How well do first-principles methods describe cubic CaZrF6 (Fm-3m)?

Lattice constant a
- calculated, HSE06: 8.547 Å
- calculated, r2SCAN: 8.533 Å
- expt.: 8.463 Å (295 K, laboratory powder X-ray diffraction)
- expt.: 8.468 Å (ordered ReO3 type, cubic, 298 K)

Highest zone-center phonon (calculated without LO-TO splitting)
- calculated, r2SCAN: 629 cm⁻¹
- calculated, rev-vdW-DF2: 617.7 cm⁻¹
- calculated, PET-MAD-S 1.6 (machine-learned potential): 620.1 cm⁻¹
- calculated, PBEsol: 621.8 cm⁻¹
- calculated, LDA: 645.8 cm⁻¹
- calculated, r2SCAN+rVV10: 635 cm⁻¹
- calculated, HSE06: 628.6 cm⁻¹
- expt.: 637 cm⁻¹ (powder, 295 K, micro-Raman)

Bulk modulus
- calculated, AFQMC on the volume (with the RPA's size correction): 62 GPa
- calculated, r2SCAN: 61 GPa
- expt.: 37 GPa (300 K)